Simulation summary

In2HgTe2 (P21/m) | SG4 | volume: 29 Å³ per atom
MoPbO2 (C2/m) | rVV10 | volume: 16 Å³ per atom
Sn4S2Se5Te (P3m1) | rVV10 | volume: 27 Å³ per atom
LaPdGa2Si (Imm2) | PET-OMat-S (machine-learned potential) | volume: 19 Å³ per atom
B3PAsSb (Imm2) | PET-MAD-S 1.6 (machine-learned potential) | volume: 14 Å³ per atom
Ag2ZnSnS4 (Pc), (001)-plane biaxial strain: -0.75% | DFT-PBEsol | volume: 22 Å³ per atom
CaThIBr5 (P1) | r2SCAN+D4 | volume: 38 Å³ per atom
CsRbCaCl4 (I4mm), -2.4% biaxial strain in the (001) plane | DFT (LDA) | volume: 30 Å³ per atom
NiCu3In2 (P-3m1), (10-10)-plane biaxial strain: +2.4% | DFT-HSE06 | volume: 15 Å³ per atom
Sc4SnO2Se (P-6m2) | DFT-HSE06 | volume: 16 Å³ per atom
Sr2Ir2InSi (P4mm) | r2SCAN+SOC | volume: 24 Å³ per atom
Zr2V2CN3 (Cmmm) | DFT-r2SCAN | volume: 11 Å³ per atom
InGa2P2Sb (Imm2), -2.25% strain applied along the [010] axis | DFT (LDA) | volume: 24 Å³ per atom
alpha-quartz SiO2, (0001)-plane biaxial strain: +2% | non-SCC DFTB (tight binding) | volume: 13 Å³ per atom [experimental value: unstrained SiO2 (P3121): volume 12.62 Å³/atom (diffraction)]
Ag3In (P-6m2) | DFT-r2SCAN | volume: 19 Å³ per atom [experimental value: Ag3In (Pm-3m): volume 17.79 Å³/atom (diffraction)]
NbVW2 (P4/mmm) | DFT-r2SCAN | volume: 16 Å³ per atom